Simulation summary

According to GGA-PBEsol, Pd3Ni3GeSi5 (P4mm, no. 99) (uniaxial [110] strain of -2.4%) has an average volume per atom of 12.8 Å^3/atom.
According to r2SCAN meta-GGA, Sc2Hf5ZrN8 (I4/mmm) (at 2 GPa) has an a-axis length of 6.372 Å, a length of lattice vector c of 9.009 Å, a mass per unit volume of 10.77 g/cm^3, an average nearest-neighbor distance ⟨d_NN⟩ of 2.239 Å, a shortest bond length from Sc to its first coordination sphere of 2.252 Å and a maximum first-shell Sc–neighbour separation r_max of 2.253 Å.
According to r2SCAN meta-GGA, InAl4N4As (I-4) has an enthalpy of formation of -0.99 eV/atom.
According to rev-vdW-DF2, W2MoVTe8 (P3m1) has an enthalpy of formation of -0.16 eV/atom.
At the rev-vdW-DF2 level, Ga3B5N5P3 (P3m1) shows an enthalpy of formation of 0.01 eV/atom.
According to PET-OMat-S (machine-learned potential), MnFePtNi9 (P4mm) has an average volume per atom of 11.5 Å^3/atom.
According to MS-PBEl, Cu3Bi (Pmmn, no. 59) has a computed band gap of 0.00 eV.
At the SOGGA level, TiAlO3 (Pnma) shows a density of states within about 0.4 eV of the Fermi energy of 0.447 states/eV per atom, an electron spin polarization in an energy window around E_F of 95.68 % and a maximum local spin moment of 0.908 Bohr magnetons.
According to MACE-MPA-0 (machine-learned potential), Ca3YNP2 (Immm, no. 71) has a Hill shear modulus of 43.10 GPa, an E_VRH of 105.7 GPa, a ν (Hill average) of 0.226, a longitudinal wave speed c_L in a polycrystal of 6.343 km s⁻¹, a transverse wave speed c_T in a polycrystalline solid of 3.775 km s⁻¹ and a Debye temperature (elastic) of 441.7 K.
Measurements on Ba2MgMoO6 (Fm-3m) find a band gap of 2.7 eV (powder, diffuse reflectance). At the HSE06 hybrid DFT level, Ba2MgMoO6 (Fm-3m) shows a computed band gap of 3.42 eV.
According to HSE06 hybrid DFT, La3MnAlS7 (P63) (no spin) (remark: doubtful: it includes the strain energy of another functional's geometry) has an energy difference ΔE with respect to the ferromagnetically initialised state of 2974 meV per Mn atom.
At the r2SCAN meta-GGA level, Pb2MnGa2O6 (R-3m) (at 5 GPa) shows a density of states within about 0.4 eV of the Fermi energy of 0.254 states/eV per atom, an electron spin polarization in an energy window around E_F of 62.58 % and a maximum local spin moment of 4.169 Bohr magnetons.
According to GGA-PBEsol, VCo4Ga3 (I4/mmm, no. 139) has an enthalpy of formation of -0.35 eV/atom.
At the r²SCAN+rVV10 level, WSn2S6 (C2/m) (+1% uniaxial strain along [010]) shows an a-axis length of 16.01 Å, a b lattice parameter of 3.562 Å, a length of lattice vector c of 7.247 Å, a mass per unit volume of 5.034 g/cm^3, an average nearest-neighbor distance ⟨d_NN⟩ of 2.469 Å and a shortest bond length from W to its first coordination sphere of 2.372 Å.
As measured, SiC (P63mc) has a hole mass of 1 m_e (4H, density-of-states). As measured, SiC (cubic, F-43m) has a smallest direct gap of 6.0 eV (300 K). According to HSE06 hybrid DFT, 4H-SiC has a computed direct band gap of 4.410 eV and a harmonic average of the effective mass of holes over crystal directions of 0.583 m_e.
According to HSE06 hybrid DFT, Mg2AgGaTe3Se (P1, no. 1) has a computed band gap of 1.87 eV.